At the DFT (PBE) level, Hf1 O8 Si2 Sn1 (No. 119) shows a bulk modulus B_0 of 195 GPa.
At the revTPSS level, CsCl-type RuAl (+2.4% biaxial strain in the (001) plane, other dimensions held) (remark: without LO-TO splitting) shows a highest-frequency Γ mode without LO–TO splitting of 300 cm⁻¹.
At the DFT (PBEsol) level, cubic CsPbBr3 (Pm-3m) (+1.5% biaxial strain in the (111) plane) shows a unit cell dimension a of 5.886 Å, a ρ of 4.726 g cm⁻³, a ⟨d_NN⟩ of 3.177 Å, a distance from bromine to the closest atom in its first coordination shell of 2.943 Å, a longest Br bond length in the first coordination shell of 2.943 Å and a lattice strain Δd/d_0 of the (111) planes of -2.031 %. In experiments on unstrained CsPbBr3 (cubic perovskite, Pm-3m), a = 5.874 Å. In experiments on unstrained CsPbBr3 (orthorhombic, Pnma), the density is 4.86 g/cm³.
According to GFN1-xTB (tight binding), In4 N3 P1 (No. 215) has a modulus of rigidity (Hill average) of 24.39 GPa, a Hill Young's modulus E_H of 65.81 GPa, a C11 of 100.3 GPa, a C12 of 58.87 GPa, a C44 of 27.21 GPa and a Poisson's ratio from the Hill-averaged bulk and shear moduli of 0.349.
At the DFT (r2SCAN) level, LaAlTe3 (I-4m2) (remark: doubtful: it includes the strain energy of another functional's geometry) shows a formation energy per atom of -1.08 eV per atom.
At the PET-MAD-S 1.6+D3(BJ) (machine-learned potential) level, zinc-blende InAs (F-43m) (+2% uniaxial strain along [111]) shows a cell volume per atom of 28.3 Å3/atom. Experiment gives unstrained InAs (F-43m) a volume of 27.79 Å³/atom (diffraction).
According to DFT (PBE), beta-quartz SiO2 (at 6 GPa) has a cell volume per atom of 13.6 Å3/atom. Experimentally, SiO2 (P6222) at ambient pressure has a volume of 13.23 Å³/atom (diffraction).
According to DFT (PBE), Cd1 Hg1 Te2 (No. 46) has a ρ of 6.498 g cm⁻³, a ⟨d_NN⟩ of 2.862 Å, a unit cell dimension a of 9.366 Å, a lattice parameter b of 9.363 Å and a lattice constant c of 13.25 Å.
At the DFT (PBE) level, Ge3 Ru4 Si1 (No. 146) (-1.5% biaxial strain in the (0001) plane) shows a cell volume per atom of 14.0 Å3/atom.
According to DFT (PBE), altaite (PbTe) (remark: without LO-TO splitting) has a highest-frequency Γ mode without LO–TO splitting of 31 cm⁻¹. Measurements on it find a highest zone-centre phonon of 18 cm⁻¹ (rock salt, 5 K, optical spectroscopy).
At the TPSS level, O6 S1 Te1 (No. 148) shows a cell volume per atom of 9.8 Å3/atom.
At the PBE+U level, ErFe3B4O12 (R32) shows a cell volume per atom of 10.2 Å3/atom. Measurements on it find a volume of 10.03 Å³/atom (296 K, diffraction).
According to DFT (PBEsol), Ga1 N1 (-1.5% uniaxial strain along [0001]) has a cell volume per atom of 11.3 Å3/atom. When unstrained Ga1 N1 (P63mc) is measured, the volume is 11.52 Å³/atom (diffraction).
At the HSE06@PBE level, Al2 Hf1 O6 Sr1 (No. 155) (at 4 GPa) shows a theoretical E_gap of 5.70 eV.
According to DFT (PBE), Ru1 W3 (No. 223) has a formation energy per atom of 0.08 eV per atom.
At the DFT (PBE) level, kagome FeSn (P6/mmm) (remark: not the ground state) shows a net magnetic moment μ of 0.93 μB/atom.
According to DFT (PBE), TlInS2 (R-3m) has a m_e* of 0.25 mₑ.
At the WC level, Ca1 Sn1 (No. 63) shows a density of states within about 0.2 eV of the Fermi energy of 0.480 states/eV per atom.
At the DFT (PBEsol) level, Li1 O3 Ti1 (No. 99) shows a cell volume per atom of 11.5 Å3/atom.
At the DFT (PBE) level, Pt3Cd (Pm-3m) shows a Poisson's ratio from the Hill-averaged bulk and shear moduli of 0.372, a longitudinal wave speed c_L in a polycrystal of 3.854 km s⁻¹, a polycrystalline transverse sound velocity of 1.739 km s⁻¹ and a Debye temperature derived from elastic moduli of 229.3 K.
According to DFT (PBE), Ge1 Si3 (No. 8) (+2% uniaxial strain along [001], other dimensions held) has a m_e* of 0.24 mₑ.
According to PBE+U, Co1 F7 Hf1 Tl1 (No. 63) has a unit cell dimension a of 6.574 Å, a lattice parameter b of 10.97 Å and a lattice constant c of 8.269 Å.
At the DFT (PBE) level, Al2 As1 P1 (No. 115) shows a cell volume per atom of 22.2 Å3/atom.
At the DFT (PBEsol) level, Al1 In2 N3 (No. 36) shows a longest In bond length in the first coordination shell of 2.165 Å.